crystal & space group & system & method & remark & result & experiment \\
\hline
PtAgCu & I4mm & - & DFT (r2SCAN) & - & 300 K lattice-scattering resistivity in the basal plane 3.141 μΩ cm; phonon-limited resistivity along the c axis at 300 K 4.116 μΩ cm; electron-phonon mass enhancement parameter λ 0.167; electronic mean free path at T = 300 K 27.82 nm & - \\
RuNi4Al5 & P4/mmm & - & DFT (r2SCAN) & - & 300 K lattice-scattering resistivity in the basal plane 8.793 μΩ cm; phonon-limited resistivity along the c axis at 300 K 13.01 μΩ cm; electron-phonon mass enhancement parameter λ 0.248; electronic mean free path at T = 300 K 13.18 nm & - \\
RhNi$_{2}$Al$_{3}$ & P4/mmm, no. 123 & - & DFT (r2SCAN) & - & 300 K lattice-scattering resistivity in the basal plane 8.300 μΩ cm; phonon-limited resistivity along the c axis at 300 K 8.650 μΩ cm; electron-phonon mass enhancement parameter λ 0.263; electronic mean free path at T = 300 K 17.90 nm & - \\
Mo5W3 & P4/mmm & - & DFT (r2SCAN) & - & 300 K lattice-scattering resistivity in the basal plane 5.758 μΩ cm; phonon-limited resistivity along the c axis at 300 K 6.557 μΩ cm; electron-phonon mass enhancement parameter λ 0.327; electronic mean free path at T = 300 K 14.65 nm & - \\
Zr$_{4}$InB$_{2}$Se & P$\bar{6}$m2, no. 187 & on the lattice of Zr4InC2Se & DFT (r2SCAN) & - & 300 K lattice-scattering resistivity in the basal plane 29.61 μΩ cm; phonon-limited resistivity along the c axis at 300 K 211.9 μΩ cm; electron-phonon mass enhancement parameter λ 0.607; electronic mean free path at T = 300 K 4.636 nm & - \\
ZrTiCSe & R3m, no. 160 & - & DFT (PBEsol) & doubtful & 300 K lattice-scattering resistivity in the basal plane 27.98 μΩ cm; phonon-limited resistivity along the c axis at 300 K 46.62 μΩ cm; electron-phonon mass enhancement parameter λ 0.074; electronic mean free path at T = 300 K 23.86 nm & - \\
Mg$_{3}$ZrAg$_{4}$ & P4/mmm, no. 123 & - & DFT (r2SCAN) & - & 300 K lattice-scattering resistivity in the basal plane 28.31 μΩ cm; phonon-limited resistivity along the c axis at 300 K 20.73 μΩ cm; electron-phonon mass enhancement parameter λ 0.425; electronic mean free path at T = 300 K 6.225 nm & - \\
CaZn4 & I4/mmm & on the lattice of CaAl4 & DFT (PBEsol) & - & 300 K lattice-scattering resistivity in the basal plane 17.16 μΩ cm; phonon-limited resistivity along the c axis at 300 K 21.86 μΩ cm; electron-phonon mass enhancement parameter λ 0.759; electronic mean free path at T = 300 K 5.288 nm & - \\
Mg$_{2}$HfRh$_{4}$In & P4/mmm, no. 123 & - & DFT (r2SCAN) & - & 300 K lattice-scattering resistivity in the basal plane 5.896 μΩ cm; phonon-limited resistivity along the c axis at 300 K 4.955 μΩ cm; electron-phonon mass enhancement parameter λ 0.067; electronic mean free path at T = 300 K 48.31 nm & - \\
CaAl$_{3}$Zn & I4mm, no. 107 & - & DFT (r2SCAN) & - & 300 K lattice-scattering resistivity in the basal plane 7.794 μΩ cm; phonon-limited resistivity along the c axis at 300 K 38.43 μΩ cm; electron-phonon mass enhancement parameter λ 0.238; electronic mean free path at T = 300 K 21.31 nm & - \\
NbPdAl & I4mm & on the lattice of NbPdGa & DFT (PBEsol) & - & 300 K lattice-scattering resistivity in the basal plane 11.39 μΩ cm; phonon-limited resistivity along the c axis at 300 K 13.93 μΩ cm; electron-phonon mass enhancement parameter λ 0.190; electronic mean free path at T = 300 K 15.77 nm & - \\
Ti$_{2}$CAs & R3m, no. 160 & - & DFT (r2SCAN) & - & 300 K lattice-scattering resistivity in the basal plane 37.66 μΩ cm; phonon-limited resistivity along the c axis at 300 K 30.09 μΩ cm; electron-phonon mass enhancement parameter λ 0.692; electronic mean free path at T = 300 K 3.106 nm & - \\
Y$_{2}$ZrZn & P4mm, no. 99 & - & DFT (PBEsol) & doubtful & 300 K lattice-scattering resistivity in the basal plane 100.1 μΩ cm; phonon-limited resistivity along the c axis at 300 K 160.9 μΩ cm; electron-phonon mass enhancement parameter λ 1.069; electronic mean free path at T = 300 K 1.331 nm & - \\
Hf$_{2}$Ge & I4/mcm, no. 140 & - & DFT (r2SCAN) & - & 300 K lattice-scattering resistivity in the basal plane 35.38 μΩ cm; phonon-limited resistivity along the c axis at 300 K 13.41 μΩ cm; electronic mean free path at T = 300 K 9.472 nm & resistivity = 40 μΩ cm (polycrystal, 293 K, four-probe) \\
Ti$_{3}$Mo$_{2}$Rh & P4/mmm, no. 123 & - & DFT (r2SCAN) & - & 300 K lattice-scattering resistivity in the basal plane 20.85 μΩ cm; phonon-limited resistivity along the c axis at 300 K 44.58 μΩ cm; electron-phonon mass enhancement parameter λ 0.720; electronic mean free path at T = 300 K 3.298 nm & - \\
Zr$_{4}$NiSn & I422, no. 97 & - & DFT (r2SCAN) & doubtful & 300 K lattice-scattering resistivity in the basal plane 269.2 μΩ cm; phonon-limited resistivity along the c axis at 300 K 85.11 μΩ cm; electron-phonon mass enhancement parameter λ 1.147; electronic mean free path at T = 300 K 1.451 nm & - \\